Calculated properties

- potassium ferrite (#61): DFT-HSE06 max abs(m) in Fe atomic spheres 3.73 μ_B [experiment: ordered moment = 3.91 μB (for Fe, neutron powder diffraction)]